DFT results

[PBEsol] cubic Ru2NiAl [Fm-3m, no. 225]: mean atomic volume = 12.6 Å³ per atom
[MACE-MPA-0 (machine-learned potential)] Na2Hg2CS [P-6m2] (remark: doubtful: it relaxed to a cell whose proportions differ from the given one's by over 8%): mean atomic volume = 21.3 Å³ per atom
[vdW-DF-cx] monoclinic Cd4Bi6ICl [C2, no. 5]: mean atomic volume = 32.9 Å³ per atom
[PBEsol] orthorhombic Pb2Hg3SeTe4 [Imm2, no. 44]: mean atomic volume = 34.9 Å³ per atom
[PBE+D3(BJ)] orthorhombic SbSI [Pnma, no. 62], +1.5% uniaxial strain along [001]: mean atomic volume = 29.0 Å³ per atom; vs experimental value: unstrained SbSI (Pnma): volume 29.49 Å³/atom (diffraction)
[PBEsol] trigonal TaSi3C4 [P3m1, no. 156]: mean atomic volume = 11.3 Å³ per atom
[PBEsol] YScAlN3 [P3m1], -2.4% biaxial strain in the (10-10) plane: mean atomic volume = 10.9 Å³ per atom
[PBE] HfSi2O6 [C2]: mean atomic volume = 16.2 Å³ per atom